[GGA-PBE] monoclinic CdMgO4Zn2 (space group Pm, monoclinic) (remark: doubtful): hole mass (harmonic mean over directions) = 1.114 m_e
[WC] tetragonal AsBeLi (space group P4/nmm, tetragonal): hole mass (harmonic mean over directions) = 0.281 m_e
[GGA-PBEsol] monoclinic InS3Sb (space group C2/m, monoclinic): hole mass (harmonic mean over directions) = 0.695 m_e
[rev-vdW-DF2] tetragonal CdO2Sn (space group P4mm, tetragonal), P = 1.5 GPa: hole mass (harmonic mean over directions) = 0.644 m_e
[DFT-LDA] monoclinic InN4ScY2 (space group P2/m, monoclinic): hole mass (harmonic mean over directions) = 0.386 m_e
[PBE+D3(BJ)] orthorhombic AlB5N4P2 (space group Amm2, orthorhombic), P = 4.5 GPa (remark: doubtful): hole mass (harmonic mean over directions) = 0.488 m_e
[r2SCAN meta-GGA] tetragonal N11Na3V6 (space group P4bm, tetragonal), -3% strain along the [100] axis, no transverse cell relaxation: hole mass (harmonic mean over directions) = 1.626 m_e, energy relative to the unstrained cell = 4.159 meV/atom, uniaxial stress, positive in tension = -3.137 GPa
[r2SCAN meta-GGA] 3R-MoS2 (space group R3m), -0.5% biaxial strain in the (0001) plane: hole mass (harmonic mean over directions) = 0.671 m_e [experiment: unstrained MoS2 (2H, P63/mmc): hole mass = 0.8 m_e (in the basal plane, 20 K, ARPES)]
[GLLB-SC] cubic CdSe (space group F-43m, cubic), fixed CdS cell: hole mass (harmonic mean over directions) = 0.247 m_e [experiment: unstrained CdSe (P63mc): hole mass = 0.6 m_e (density-of-states)]
[GGA-PBE] Pb2SnTiO6 (space group R3m), +1.6% uniaxial strain along [0001], other dimensions held: hole mass (harmonic mean over directions) = 0.989 m_e, energy relative to the unstrained cell = 1.781 meV/atom, uniaxial stress, positive in tension = 2.911 GPa
[GFN1-xTB (tight binding)] monoclinic S2Zr (space group P2_1/c, monoclinic), (001) plane strained biaxially by -2.4%: hole mass (harmonic mean over directions) = 0.780 m_e, energy relative to the unstrained cell = 8.094 meV/atom, mean in-plane stress, positive in tension = -2.558 GPa
[GGA-PBEsol] Ag2LiCl2Br (space group P3m1): hole mass (harmonic mean over directions) = 0.750 m_e
[DFT-LDA] orthorhombic tridymite (O2Si) (space group C222_1, orthorhombic), under uniaxial strain of -1% in the [010] direction (remark: doubtful): hole mass (harmonic mean over directions) = 2.215 m_e
[r2SCAN+D4] orthorhombic BGa2P3 (space group Imm2, orthorhombic): hole mass (harmonic mean over directions) = 0.246 m_e
[r2SCAN meta-GGA] rhombohedral Al3As5Ga2 (space group R3m, rhombohedral): hole mass (harmonic mean over directions) = 0.198 m_e
[GGA-PBE] SnGeO4 (space group Pmn21), +1.5% uniaxial strain along [100], other dimensions held: hole mass (harmonic mean over directions) = 1.529 m_e, energy relative to the unstrained cell = 2.907 meV/atom, uniaxial stress, positive in tension = 5.811 GPa